manganese(III) oxyhydroxide (space group Pmn2_1)
functional: r²SCAN+U
mass density: 4.29 g/cm3
observed: MnO(OH) (manganite (γ), P21/c): density = 4.3 g/cm³

BrF5 (space group Cmc21)
functional: r²SCAN+rVV10
net magnetization: 0.00 μB/atom

tungsten dioxide (space group Pbcn)
functional: r2SCAN
formation energy from the elements: -2.05 eV/atom
observed: WO2 (P21/c): formation enthalpy = -589.6 kJ/mol (298 K, Kubaschewski thermochemical tables)

chalcopyrite copper aluminium diselenide (space group I-42d)
functional: r²SCAN+rVV10
mean atomic volume: 21.4 Å³/atom
observed: volume = 21.54 Å³/atom (diffraction)